- HfSn$_5$N$_8$ [R$\bar{3}$m]: GLLB-SC calculated E$_g$^dir 1.730 eV
- CdCrRh$_2$ [P4/mmm]: DFT (PBEsol) bulk elastic modulus 206 GPa
- cubic K2TeCl6 [Fm-3m]: vdW-DF2 volume 31 A^3/atom; vs experiment: volume = 28.96 Å³/atom (diffraction)
- SnCl2 [P-3m1]: LAK (remark: doubtful: it includes the strain energy of another functional's geometry) formation energy per atom -1.1 eV/atom; vs experiment: SnCl2 (phase not stated): formation enthalpy = -325.1 kJ/mol (298 K, marked uncertain)
- Ag3TeSe4 [C2/m], C2/m order with 42% unlike pairs: mBEEF electronic density of states near the Fermi level (within about 0.4 eV) 0.430 states/eV per atom
- AgCu$_3$S$_2$ [R$\bar{3}$m], on the lattice of NaCu3S2: r²SCAN-L electronic density of states near the Fermi level (within about 0.2 eV) 0.091 states/eV per atom
- TiPt$_2$Al$_5$ [I4/mmm], +1.2% uniaxial strain along [100]: DFT (r2SCAN) volume 15 A^3/atom
- MgNi$_5$Sn [P4/mmm], on the lattice of MgPd5Sn: PET-OMat-S (machine-learned potential) G$_H$ 16.66 GPa, Hill-averaged Young's modulus 41.59 GPa, elastic stiffness coefficient c$_{11}$ 43.45 GPa, elastic stiffness coefficient c$_{12}$ 8.30 GPa, elastic stiffness coefficient c$_{13}$ 27.98 GPa, elastic stiffness coefficient c$_{33}$ 48.41 GPa